DFT results

Crystal  Space group  Case  Method  Remark  Magnetic moment [μB per atom]  observed
Fe4Co3Ni  P4/mmm  +1.5% uniaxial strain along [110], other dimensions held  WC  -  2.14  -
L10 NiFe  P4/mmm  -  WC+SOC  -  1.56  Fe0.5Ni0.5 (alloy, Fm-3m): saturation moment per atom 1.69 μB (experimental value quoted from Swartzendruber et al.)
HfZrMn4  P63mc  spins ferromagnetic  PBEsol  doubtful  0.29  -
CuNiF4  Cmmm  [100] axis strained uniaxially by +1.5%  PBE  doubtful  0.17  -
Li3Mn8O16  P-4m2  -  PBE+U  -  1.00  -
Cu6MnO8  R-3m  -  PBE  doubtful  0.19  -
InVSi2S2  P4mm  -  revTPSS  -  0.13  -
VO2  P4_2nm  -  PBEsol+U  not the ground state; doubtful: the cell isn't fully relaxed  0.00  -
VSnSe2S2  P3m1  -  PBE+D3(BJ)  -  0.17  -
EuCdZnP2  P3m1  -  PW91  -  1.40  -
MnAl4Sn  C222_1  -  PBE  -  0.00  -
CdCoO3  P4/mmm  at 8 gigapascals  WC  -  0.45  -
filled skutterudite BaFe4Sb12  -  -  PBEsol  -  0.11  -
CuO2  Fd-3m  at 4 GPa  PBE+U  -  0.33  -
SbInNi2O6  R3  +3% biaxial strain parallel to (0001)  PBE  -  0.00  -
LuCrO3  Pnma  +3% biaxial strain in the (001) plane  r²SCAN  not the ground state  0.60  -
Pb2RuSnO6  P4/mmm  -  PBEsol  -  0.11  -
BaLa2Fe2O7  I4/mmm  -  PBE+U  -  0.00  -
VHI  P6_3/mmc  at 2 gigapascals  AM05  -  1.00  -
HfTi2VO8  Cmmm  under biaxial strain of +1.6% in the (010) plane, other dimensions fixed  LDA  -  0.08  -
CsNi2F5  Imma  -  PBE+U  -  0.00  -
RbFe4O5F  C2/m  -  PBE+U  -  0.00  -
TiReSe4  P-6m2  -  PBE+D3(BJ)  -  0.09  -
Rh2Cu  I4/mcm  -  LDA (VWN)  -  0.16  -